compound & symmetry & case & method & remark & result & experiment \\
\hline
SrAl₂HfO₆ & Imm2 & -4.5% [100] uniaxial strain, lateral dimensions fixed & PBE & - & mean distance to the nearest neighbour 1.955 Å; shortest distance from Sr to its first shell of neighbours 2.302 Å; longest distance from Sr to its first shell of neighbours 2.474 Å & - \\
Ba2RuNbO6 & P4/mmm & - & MACE-MPA-0 (machine-learned potential) & - & volume 14.0 Å³ per atom & - \\
InAlSb₂ & P-4m2 & at a pressure of 8 GPa & HSE06+D3(BJ) & - & theoretical smallest direct gap 1.721 eV & - \\
Si₈CGe₇ & Amm2 & under uniaxial strain of +2% in the [100] direction & r²SCAN & - & theoretical band gap 0.00 eV & - \\
GeSb₂S₄ & - & atomically thin sheet & HSE06 & - & theoretical smallest direct gap 0.637 eV & - \\
BiSbSe₂Te & R3m & - & PET-OMat-S+D3(BJ) (machine-learned potential) & - & volume 29.2 Å³ per atom & - \\
scandium tantalate (ScTaO₄) & C2/m & - & AM05 & - & volume 13.6 Å³ per atom & - \\
tin(IV) selenide (SnSe₂) & Fd-3m & - & PBEsol & - & density 5.819 g/cm³; mean distance to the nearest neighbour 2.711 Å; lattice constant a 10.81 Å; mean distance from the Se site to its 3 nearest neighbours 2.711 Å & SnSe2 (trigonal, P-3m1): density 6.01 g/cm³ \\
Ga2PSb & R3m & -1% biaxial strain in the (0001) plane & revTPSS & - & density of states within about 0.2 eV of the Fermi level 0.029 states/eV per atom; energy relative to the unstrained cell 2.062 meV/atom; mean in-plane stress, positive in tension -1.362 GPa & - \\
CoAl7 & P2/m & +3% biaxial strain in the (001) plane & PBEsol & - & longest distance from Al to its first shell of neighbours 2.922 Å; strain normal to the (001) plane -2.864 % & - \\
In₃AlB₂N₆ & Cm & - & PBEsol+D3(BJ) & - & density of states within about 0.4 eV of the Fermi level 0.065 states/eV per atom & - \\
CsNaH₂O₂ & Pm & - & PBEsol & doubtful & hole mass (harmonic mean over directions) 1.775 m_e & - \\
B₅P₃As₂ & R3m & (0001) biaxial strain, ε = +2% & PBE0 & - & theoretical smallest direct gap 4.107 eV & - \\
GeSi₃C₃Sn & Cm & - & r²SCAN & - & lattice constant a 12.72 Å; lattice constant b 3.356 Å; lattice constant c 5.922 Å; density 4.605 g/cm³; mean distance to the nearest neighbour 1.976 Å; β of the conventional cell 117.3 ° & - \\
Al₂PSb & P-4m2 & - & HSEsol & - & theoretical smallest direct gap 1.202 eV & - \\
BeS2 & Cccm & - & PBE+D3 & - & hole mass (harmonic mean over directions) 0.242 m_e & - \\
PbCd₂SeTe₂ & Imm2 & - & HSE06 & - & theoretical band gap 1.42 eV & - \\
InAlPAs & R3m & (0001) biaxial strain, ε = -1% & HSE06@PBE & - & theoretical band gap 1.50 eV & - \\
beta-mercuric sulfide & - & - & r2SCAN+D4 & doubtful: it includes the strain energy of another functional's geometry & formation energy -0.23 eV per atom & formation enthalpy -54.26 kJ/mol, or -0.2812 eV/atom (black, 298 K) \\
W₃MoS₂Te₆ & Pm & - & PBEsol & doubtful: it includes the strain energy of another functional's geometry & formation energy -0.27 eV per atom & - \\
Pb₂HfTiO₆ & P4/mmm & - & PBE & - & lowest optical phonon at the zone centre (negative if imaginary) -221.8 cm⁻¹; mean electronic relative permittivity 7.386 & - \\
zinc metaphosphate (ZnP₂O₆) & C2/c & +6.75% [001]/[010] shear strain & PBE & - & energy relative to the unstrained cell 7.900 meV/atom; shear stress 3.110 GPa & - \\
potassium niobium oxide (KNbO₃) & R-3 & - & SevenNet-0 (machine-learned potential) & - & volume 15.9 Å³ per atom & KNbO3 (P4mm): volume 12.98 Å³/atom (diffraction) \\
MoRu & P-6m2 & under biaxial strain of +2.4% in the (0001) plane, other dimensions fixed & LDA & - & density of states within about 0.2 eV of the Fermi level 1.004 states/eV per atom; mean Fermi velocity 4.662 10⁵ m/s; energy relative to the unstrained cell 35.25 meV/atom; mean in-plane stress, positive in tension 15.83 GPa & - \\
Cd2Sn2S3Te & Pmmm & - & PBEsol & - & formation energy -0.40 eV per atom & - \\
Sc₄AlN₅ & C2/m & (010) biaxial strain, ε = +1% & PET-OMat-S (machine-learned potential) & - & volume 11.1 Å³ per atom & - \\
Ca₂FeTeO₆ & Fm-3m & constrained to the Sr₂FeTeO₆ lattice & PBEsol & doubtful & density of states within about 0.2 eV of the Fermi level 0.298 states/eV per atom; spin polarisation near the Fermi level -92.08 % & - \\
HfV₃O₈ & Immm & - & PBEsol & - & theoretical band gap 0.00 eV & - \\
Hf₂NbTiO₈ & P-42m & under uniaxial strain of +0.8% in the [001] direction & PBE & - & mean transverse strain -0.208 % & - \\
Al₂TaSbO₈ & Cm & - & PBE & - & mean electron effective mass 0.57 electron masses & - \\
InGa₃Se₂S₂ & P3m1 & (0001) biaxial strain, ε = -1.5% & PBE+D3(BJ) & - & theoretical band gap 1.26 eV & - \\
β-quartz silicon dioxide & - & under uniaxial strain of -0.75% in the [0001] direction & PET-MAD-S 1.6 (machine-learned potential) & - & volume 13.7 Å³ per atom & unstrained SiO2 (P6222): volume 13.23 Å³/atom (diffraction) \\